Simulation summary

compound	symmetry	system	expt.	functional	remark	result
VCoNi2Si5	Imm2	(100) surface, 3.8 Å film	-	r2SCAN	-	average nearest-neighbor distance 2.234 angstrom; separation of the film's two opposite outermost atomic planes 2.450 angstrom; shortest nearest-neighbor distance 2.082 angstrom
V	Pm-3n	neutral O in an interstitial position, 32 atoms/cell	-	r2SCAN	-	displacement d_max of the most displaced host atom 0.231 angstrom
Au8Pd4Ca	C2/m	neutral Au-site vacancy (10-fold site), 26 atoms/cell	-	r2SCAN	-	DOS near EF (about ±0.4 eV) 0.376 states/eV per atom
Cu3Ir(11-20) surface	R-3m	slab thickness = 7.8 Å	-	vdW-DF3-opt2	doubtful: it includes the strain energy of another functional's geometry	surface energy σ 2.25 J/m2
SbSeCl	P21/m	neutral antisite Se on the Sb sublattice, 24-site supercell, all Δμ = 0 relative to the elemental phases	-	LDA	-	formation energy E_f 1.76 eV
IrMgP	Pnma	-	-	r2SCAN+SOC	-	DOS near EF (about ±0.4 eV) 0.293 states/eV per atom
BiCaS2Cl	C2/m	-	-	PBEsol	-	formation energy from the elements -1.36 eV per atom
ordered Hg0.6Zn0.4Se	Cm	neutral antisite Hg on the Se sublattice (site 4 of 5), 30-site supercell, all Δμ = 0 relative to the elemental phases	-	HSE06	doubtful: it includes the strain energy of another functional's geometry	formation energy E_f 2.07 eV
Ti4VN4	I4/m	(001) surface, 6.3 Å film	-	HSE06	-	electron work function 2.74 eV
Ti3GaO	Cmcm	Zr substituting for Ti (site 2 of 2), 1 in 18	-	r2SCAN	-	DOS near EF (about ±0.4 eV) 0.625 states/eV per atom
VCu2S4	P-42m	-	-	rVV10	-	C33 29.17 GPa; C44 3.18 GPa; isotropic Poisson ratio (VRH) 0.327
TiCoSi	P-62m	Cu substituting for Si (next to 6 Co and 3 Ti), 1 in 9	-	PBEsol	-	a-axis lattice constant 5.941 angstrom; c-axis lattice parameter 3.705 angstrom; mean dopant-site bond length (CN = 9) 2.416 angstrom; change in average atomic volume 0.148 %
Hf2Mg3(11-20) surface	R-3m	slab thickness = 9.5 Å	-	PET-MAD-S 1.6 (machine-learned potential)	-	surface energy σ 1.36 J/m2
Zn3CdMgTe5(100) surface	Imm2	slab thickness = 4.4 Å	-	r2SCAN	-	conduction band minimum below the vacuum level 3.09 eV
Rh2Ta	Cmmm	-	-	MVS	-	DOS near EF (about ±0.2 eV) 0.454 states/eV per atom
SnZrTe4	Cmc21	-	-	rev-vdW-DF2	-	formation energy from the elements -0.54 eV per atom
rutile CrO2	-	-	volume 9.50 Å³/atom (diffraction)	vdW-DF-cx	-	mean atomic volume 9.4 Å^3/atom
Mo3WS2Se6	Pm	-	-	r2SCAN+rVV10	-	a-axis lattice constant 5.658 angstrom; lattice parameter b 3.270 angstrom; c-axis lattice parameter 13.00 angstrom
Ti4Pt4AlInSb2	I-4	-	-	HSE06	-	volumetric mass density 9.860 g/cm3; average nearest-neighbor distance 2.606 angstrom; a-axis lattice constant 6.102 angstrom; c-axis lattice parameter 12.28 angstrom; average nearest-neighbor distance around In (CN = 10) 2.904 angstrom; average nearest-neighbor distance around Al (CN = 10) 2.846 angstrom
Ta5W4Cu	P4/mmm	(101) surface, 12.6 Å film	-	WC	-	DOS near EF (about ±0.2 eV) 0.860 states/eV per atom
TiIn2ZnO6	R3	-	-	r2SCAN	-	a-axis lattice constant 5.314 angstrom; c-axis lattice parameter 14.19 angstrom
Sn2ZrHfSe8	P-3m1	P substitutional on Se (site 2 of 4), 1 out of 24	-	r2SCAN+D3(BJ)	-	a-axis lattice constant 3.787 angstrom; c-axis lattice parameter 24.69 angstrom; mean dopant-site bond length (CN = 3) 2.599 angstrom; change in average atomic volume -0.992 %
IrNiCu2Al4	Cmm2	-	-	r2SCAN	-	DOS near EF (about ±0.4 eV) 0.271 states/eV per atom
AlFeGe(001) surface	P4/nmm	slab thickness = 16.4 Å	-	rev-vdW-DF2	-	electron work function 4.24 eV